DFT (PBEsol) predicts that Ru5Cu2Al3 (P2/m) (at 5 GPa) has a unit cell dimension a of 6.558 angstrom, a lattice parameter b of 2.940 angstrom, a lattice parameter c of 6.572 angstrom, a ρ of 9.348 g/cc, a mean nearest-neighbour distance of 2.529 angstrom and a smallest first-neighbour distance of ruthenium of 2.523 angstrom.
r2SCAN meta-GGA predicts that cubic potassium cadmium fluoride (Pm3̄m, #221) (at 6 GPa) has a unit cell dimension a of 4.276 angstrom, a ρ of 4.429 g/cc, a mean nearest-neighbour distance of 2.315 angstrom, a smallest first-neighbour distance of potassium of 3.024 angstrom, a longest K bond length in the first coordination shell of 3.024 angstrom and a dilatation ΔV/V of -7.322 %.
DFT (PBE) predicts that ordered Hf₀.₅Ti₀.₅GeSi (C2, #5) has a unit cell dimension a of 5.055 angstrom, a lattice parameter b of 8.639 angstrom, a lattice parameter c of 5.108 angstrom, a ρ of 7.326 g/cc, a mean nearest-neighbour distance of 2.643 angstrom and a conventional-cell β of 119.6 degrees.
rev-vdW-DF2 gives PbSi₃C (C2/m, #12) (at 2 GPa) a unit cell dimension a of 11.13 angstrom, a lattice parameter b of 3.086 angstrom, a lattice parameter c of 11.70 angstrom, a ρ of 5.643 g/cc, a mean nearest-neighbour distance of 2.100 angstrom and a smallest first-neighbour distance of carbon of 1.557 angstrom.
r2SCAN meta-GGA gives SiO₂ (silica) (C222₁, #20) (+3% uniaxial strain along [001]) a unit cell dimension a of 5.001 angstrom, a lattice parameter b of 8.759 angstrom, a lattice parameter c of 8.453 angstrom, a ρ of 2.156 g/cc, a mean nearest-neighbour distance of 1.609 angstrom and a smallest first-neighbour distance of oxygen of 1.606 angstrom. In experiments on SiO2 (C2221), a = 5.034, b = 8.755, c = 8.212 Å (diffraction, on the paper's own axes). In experiments on unstrained SiO2 (α-tridymite, C2221), the density is 2.26 g/cm³.
DFT (PBE) gives ordered Hf₀.₂₅Zr₀.₂₅Ti₀.₅N (R3m, #160) (+1% biaxial strain in the (0001) plane) a unit cell dimension a of 3.159 angstrom, a lattice parameter c of 30.31 angstrom, a ρ of 8.015 g/cc, a mean nearest-neighbour distance of 2.202 angstrom, a smallest first-neighbour distance of zirconium of 2.268 angstrom and a longest Zr bond length in the first coordination shell of 2.301 angstrom.
DFT (PBE) predicts that Ba₂TmCoTe₅ (Cmc2₁, #36) has a unit cell dimension a of 4.493 angstrom, a lattice parameter b of 20.14 angstrom and a lattice parameter c of 14.11 angstrom.
DFT (PBE) predicts that zinc-blende Sn₀.₅Ge₀.₅ has a unit cell dimension a of 6.216 angstrom, a ρ of 5.290 g/cc, a mean nearest-neighbour distance of 2.692 angstrom, a smallest first-neighbour distance of germanium of 2.692 angstrom and a longest Ge bond length in the first coordination shell of 2.692 angstrom.
DFT (PBEsol) predicts that ordered Zr₀.₅Hf₀.₂₅Ti₀.₂₅O₂ (Immm, #71) (-1.6% biaxial strain in the (001) plane) has a unit cell dimension a of 6.218 angstrom, a lattice parameter b of 6.643 angstrom, a lattice parameter c of 6.810 angstrom, a ρ of 6.337 g/cc, a mean nearest-neighbour distance of 1.989 angstrom and a smallest first-neighbour distance of zirconium of 2.038 angstrom.
rVV10 predicts that Ge₂C₃ (R3m, #160) (-3% biaxial strain in the (0001) plane) has a unit cell dimension a of 2.835 angstrom, a lattice parameter c of 47.58 angstrom, a ρ of 5.452 g/cc, a mean nearest-neighbour distance of 1.794 angstrom, a smallest first-neighbour distance of germanium of 1.854 angstrom and a longest Ge bond length in the first coordination shell of 2.549 angstrom.
PBE+U predicts that SrCr₂SiO₆ (Cc, #9) has a unit cell dimension a of 10.71 angstrom, a lattice parameter b of 9.115 angstrom, a lattice parameter c of 5.386 angstrom and a conventional-cell β of 107.2 degrees.
PBE+D3(BJ) predicts that W₂MoReTe₈ (Pm, #6) (-1.6% biaxial strain in the (001) plane) has a unit cell dimension a of 6.181 angstrom, a lattice parameter b of 3.395 angstrom, a lattice parameter c of 13.92 angstrom, a ρ of 9.505 g/cc, a mean nearest-neighbour distance of 2.716 angstrom and a smallest first-neighbour distance of tungsten of 2.680 angstrom.